First-principles data

formula & symmetry & functional & calculated band gap E_g [eV] & experimental value \\
\hline
TlPbI3 (thallium lead iodide) & Cmcm, #63 & HSE06@PBE & 2.73 & band gap 2.17 eV (single crystal, UV-vis-IR absorption spectroscopy) \\